Computed values

formula, space group, system, measured, theory, remark, result
SrAgZn2Ga, Imm2, -, -, r²SCAN, -, computed Eg 0.00 eV
ZrAgAl₂, P4/mmm, -, -, optB88-vdW, -, lowest optical phonon frequency at Γ (imaginary shown as negative) 96.71 cm⁻¹
W₂RuPt, P4/mmm, -, -, r²SCAN, -, Debye temperature from elastic wave velocities 417.7 K
LuZr2N3, P-3m1, -, -, PBEsol, -, density of states within about 0.2 eV of the Fermi energy 0.255 states/eV per atom; Hill shear modulus 165.2 GPa; E_VRH 403.6 GPa; elastic modulus C11 451.1 GPa; elastic modulus C12 124.7 GPa; elastic modulus C13 146.3 GPa
Sr2AgO4, I4/mmm, -, -, MS-PBEl, -, formation enthalpy -1.59 eV atom⁻¹
SrMg₂Au, Cmcm, -, -, vdW-DF-C09, -, density of states within about 0.2 eV of the Fermi energy 0.583 states/eV per atom
ordered Ge₀.₂Si₀.₈C, Imm2, -, -, r²SCAN, -, ρ_calc 3.827 g cm⁻³; ⟨dNN⟩ 1.889 Å; cell parameter a 3.109 Å; b-axis length 15.55 Å; unit cell dimension c 4.396 Å; mean distance d_avg of the 4 nearest atoms from the Ge site 1.964 Å
ordered K₁.₅Na₀.₅Se₂O₅, Pm, -, -, r²SCAN, -, computed Eg 2.17 eV
Al₃ZnIn₂, P4/mmm, -, -, HSE06, without LO-TO splitting, ω_max(Γ) 209 cm⁻¹
CaGeTeSe, P2/m, -, -, PET-MAD-S 1.6 (machine-learned potential), -, formation enthalpy -1.01 eV atom⁻¹
Cs₂SnCl₂I₂, I4/mmm, "+1.6% biaxial strain in the (100) plane, other dimensions held", -, HSE06, -, lowest optical phonon frequency at Γ (imaginary shown as negative) -99.09 cm⁻¹
Te, P3121, -, volume = 33.99 Å³/atom (diffraction), r²SCAN, -, cell volume per atom 36.5 A^3/atom
boron nitride, Fmm2, -, "BN (cubic, F-43m): refractive index = 2.11 (at 500 nm, 298 K); BN (hexagonal, P63/mmc): exciton binding energy = 130 meV", HSE06+BSE, -, lowest direct exciton binding energy 0.736 eV; EX (lowest bright state) 5.067 eV; n at 589 nm including e–h interaction 2.186
NbTa₂C₂, R3̄m, on the lattice of NbV2C2, -, HSE06, -, density of states within about 0.2 eV of the Fermi energy 0.197 states/eV per atom
Cu₂HgSnSe₂Te₂, Fmm2, -1% uniaxial strain along [010], -, r²SCAN, -, density of states within about 0.2 eV of the Fermi energy 0.077 states/eV per atom; strain energy Es 0.459 meV per atom; axial stress under uniaxial loading (tensile positive) -0.561 GPa
germanium diphosphide, Pa3̄, -, -, SCAN+rVV10, -, density of states within about 0.4 eV of the Fermi energy 0.235 states/eV per atom